DFT results

When Sn$_4$As$_3$ (space group R$\bar{3}$m) is calculated with revPBE (remark: without LO-TO splitting), the highest zone-center phonon is 161 cm-1. Experimentally, Sn4As3 (R3m) has a highest zone-centre phonon of 178 cm⁻¹ (single crystal, polarized Raman).
When barite-type KClO$_4$ is calculated with PBE0, the electronic permittivity is 2.07.
When delta-AuSn (space group P63/mmc) is calculated with optB86b-vdW, the lattice constant a is 4.365 Å and the lattice constant c is 5.633 Å. Measurements on it find a = 4.328 Å (NiAs type).
We ran r²SCANh on α-Sb$_5$O$_7$I and found that its lattice constant a is 6.850 Å, its lattice constant b is 12.960 Å, its lattice constant c is 13.647 Å and its cell angle β is 120.96 degrees.
We ran PBEsol on perovskite TbScO$_3$ (remark: 4f levels left out) and found that its calculated band gap is 4.52 eV. Measurements on TbScO3 (Pnma) find a band gap of 5.61 eV (film, ellipsometry).
When orthorhombic SrPbO$_3$ (on the r2SCAN structure) is calculated with G0W0 from PBE, the calculated band gap is 1.42 eV. Experimentally, SrPbO3 (Pnma) has a band gap of 1.76 eV (optical).
When monoclinic As$_2$Te$_3$ is calculated with optB86b-vdW, the formation energy is -0.01 eV/atom. Experiment gives it a formation enthalpy of -37.7 kJ/mol, or -0.0781 eV/atom (monoclinic, 298.15 K).
We ran revPBE on TlCuSe2 (space group I-42d) and found that its volume is 27.6 Å³/atom. As measured, it has a volume of 24.81 Å³/atom (diffraction).
When HoIr (space group Pm$\bar{3}$m) is calculated with revPBE+D3, the volume is 19.0 Å³/atom. As measured, it has a volume of 19.36 Å³/atom (diffraction).
We ran PBE+D3 on Ga2Sn2S5 (space group Pna21) and found that its lattice constant a is 12.356 Å, its lattice constant b is 6.211 Å and its lattice constant c is 10.808 Å. Experimentally, it has a = 12.41, b = 6.22, c = 10.88 Å (diffraction, on the paper's own axes).
When berthierite (FeSb2S4) (space group Pnma) is calculated with optB88-vdW, the spin moment of Fe is 0.00 μB.
When fluorite-type PrH$_2$ is calculated with revPBE+D3, the volume is 13.8 Å³/atom. Measurements on PrH2 (Fm-3m) find a volume of 13.99 Å³/atom (diffraction).
We ran BEEF-vdW, with its ensemble's spread on Fe$_2$(SeO$_3$)$_3$ (space group P6$_3$/m) and found that its formation energy is -0.92 eV/atom. As measured, Fe2(SeO3)3 (phase not stated) has a formation enthalpy of -1706.2 kJ/mol, or -1.2631 eV/atom (298 K).
We ran revPBE on α-Mn$_2$O$_3$ (space group Pbca) and found that its lattice constant a is 9.533 Å, its lattice constant b is 9.558 Å and its lattice constant c is 9.537 Å. Measurements on it find a = 9.408, b = 9.449, c = 9.374 Å (2 K, neutron powder diffraction, on the paper's own axes).
When rock-salt EuTe (space group Fm$\bar{3}$m) is calculated with optB88-vdW, the isotropic shear modulus is 25.0 GPa, the isotropic Young's modulus is 61.1 GPa, the isotropic Poisson's ratio is 0.224, the elastic constant C11 is 100 GPa, the elastic constant C12 is 5.2 GPa and the elastic constant C13 is 5.2 GPa. When it is measured, the C11 is 93.6 GPa (77.6 K) and the C12 is 6.7 GPa (77.6 K).
We ran RPBE on LaVI5O16 (space group P21/c) and found that its spin moment of V is 0.66 μB.
We ran DD-RSH-CAM with spin-orbit coupling on alpha-Cs3Sb2Cl9 (space group P321) (on the r2SCAN+rVV10 structure) and found that its calculated band gap is 3.62 eV. Measurements on it find an optical gap of 2.86 eV (single crystal, 295 K, UV-vis absorption edge).
We ran r2SCAN on diaspore (AlO(OH)) and found that its lattice constant a is 9.417 Å, its lattice constant b is 2.843 Å and its lattice constant c is 4.398 Å. Experimentally, AlO(OH) (Pnma) has a = 9.421, b = 2.845, c = 4.401 Å (diffraction, on the paper's own axes).
When NbSe$_3$ (space group P2$_1$/m) is calculated with SCAN, the magnetic moment is 0.00 μB/atom.
When monoclinic B$_2$S$_3$ (space group P2$_1$/c) is calculated with r²SCANh, the calculated band gap is 3.14 eV. Experiment gives B2S3 (phase not stated) a band gap of 3.7 eV.
We ran PBE0 on half-Heusler YPtSb and found that its calculated band gap is 1.47 eV. Experiment gives it a band gap of 0.16 eV (high-temperature resistivity).
When euclase (BeAlSiO$_4$(OH)) is calculated with PBE+D3, the electronic permittivity is 2.88.
We ran r²SCAN+U with independent particles and G0W0's gap, where absorption reaches 1 per μm on CoTiO3 (space group R-3) (on the r2SCAN+U structure) and found that its calculated optical gap is 2.58 eV. Experiment gives CoTiO3 (R-3) a band gap of 2.2 eV.
We ran r²SCAN0 on CdI2-type TiCl$_2$ (space group P$\bar{3}$m1) and found that its spin moment of Ti is 1.57 μB.